| crystal | symmetry | theory | result | expt. |
|---|---|---|---|---|
| Au4Ag | I4/mmm | DFT-HSE06 | density of states within about 0.4 eV of the Fermi level 0.217 states/eV per atom | - |
| monoclinic MgZn2O3 | Pm | DFT-HSE06 | calculated widest gap near the Fermi level 3.114 eV; calculated gap between filled and empty levels 3.114 eV | MgZn2O3 (alloy, P63mc): band gap = 3.99 eV (film, optical transmission) |